DFT results

crystal, space group, system, functional, remark, result, lab value
Mg4Zn3CdTe8, No. 5, -, PBEsol, -, formation enthalpy -0.6 eV/atom, -
Ni2NbGe2, I4/mmm, -, PBEsol, -, c33 279.2 GPa; c44 57.50 GPa; Poisson's ratio (Hill) 0.362; longitudinal sound velocity vl (polycrystalline) 5.489 km s⁻¹; aggregate shear-wave velocity VS 2.552 km s⁻¹; Debye temperature derived from elastic moduli 357.5 K, -
Ti2NbCo6Ni3, No. 160, -0.5% biaxial strain in the (11-20) plane, HSE06, -, calculated band-gap energy 0.0 eV, -
Sc4CuAuAg6, No. 107, -, r²SCAN, -, density of states within about 0.4 eV of the Fermi energy 0.356 states/eV per atom; Hill shear modulus 41.02 GPa; Young's modulus E in the Hill approximation 108.7 GPa; c11 200.2 GPa; c12 27.86 GPa; c13 74.72 GPa, -
Pd6Cu2B, No. 225, -, r²SCAN, -, density of states within about 0.2 eV of the Fermi energy 0.497 states/eV per atom, -
RbKHfCl6, No. 82, -, HSE06, -, calculated minimum vertical band gap 5.662 eV, -
Rb2SnH5F, No. 107, -, PBEsol, -, formation enthalpy -0.5 eV/atom, -
Li3Y3Pd2PtSi3, No. 8, Cm order, SOGGA11, -, formation enthalpy -0.8 eV/atom, -
CoSnF6, No. 148, -, r²SCAN, -, c44 46.24 GPa; max. atomic spin moment ms 2.776 μB; Poisson's ratio (Hill) 0.144; longitudinal sound velocity vl (polycrystalline) 3.775 km s⁻¹; aggregate shear-wave velocity VS 2.434 km s⁻¹; Debye temperature derived from elastic moduli 336.8 K, -
CdHg2Zn2S5, No. 160, -, LDA, -, calculated minimum vertical band gap 0.311 eV, -
Ti4CoCu8Al3, P4/mmm, -1.6% biaxial strain in the (001) plane, PBEsol+DMFT, -, long-time d-shell moment in the paramagnet (maximum over sites) 0.956 μB; instantaneous d-shell moment (maximum over sites) 1.695 μB; quasiparticle mass enhancement 1.638, -
Ni3In4Sn, No. 99, +1.5% uniaxial strain along [110], PBEsol, -, average volume per atom 18 Å^3/atom, -
Sc4PdNi3, No. 166, -, r²SCAN, -, average volume per atom 16 Å^3/atom, -
La4InGaN2, No. 187, -, r²SCAN, -, average volume per atom 25 Å^3/atom, -
CClN, No. 107, -, rVV10, -, average volume per atom 22 Å^3/atom, CClN (Pmmn): volume = 21.63 Å³/atom (diffraction)
MoRu3, Pmm2, -, PBEsol, -, average volume per atom 14 Å^3/atom, -
Zr2Ru3PdSi2Ge, No. 38, -, WC, doubtful: it includes the strain energy of another functional's geometry, formation enthalpy -0.7 eV/atom, -
W2Mo3Ni, No. 47, -, r²SCAN, -, unit-cell parameter a 2.587 Å; b 4.141 Å; lattice parameter c 8.504 Å; mass density 13.02 g/cm^3; ⟨dNN⟩ 2.587 Å, -
ilmenite-type ZnSiO3, R-3, -, r²SCAN, -, average volume per atom 9 Å^3/atom, ZnSiO3 (C2/c): volume = 11.05 Å³/atom (diffraction)
In7P3AsSb3, No. 44, -, PBEsol, -, formation enthalpy 0.0 eV/atom, -
Pb2STe, No. 8, -, HSE06, -, total-energy difference E − E(ordered C2/m) -9.000 meV per atom, -
VS2H, No. 160, "+3% uniaxial strain along [1-100], other dimensions held", LDA, -, calculated band-gap energy 0.8 eV, -
KBrI6, No. 166, -, PBEsol, -, unit-cell parameter a 12.16 Å; lattice parameter c 8.672 Å; mass density 3.952 g/cm^3; ⟨dNN⟩ 2.903 Å, -
delafossite AgAlO2, No. 166, -2.4% uniaxial strain along [1-100], SOGGA11, -, E_strained − E_unstrained 5.994 meV per atom; longitudinal stress in uniaxial tension (+) or compression (−) -6.633 GPa, -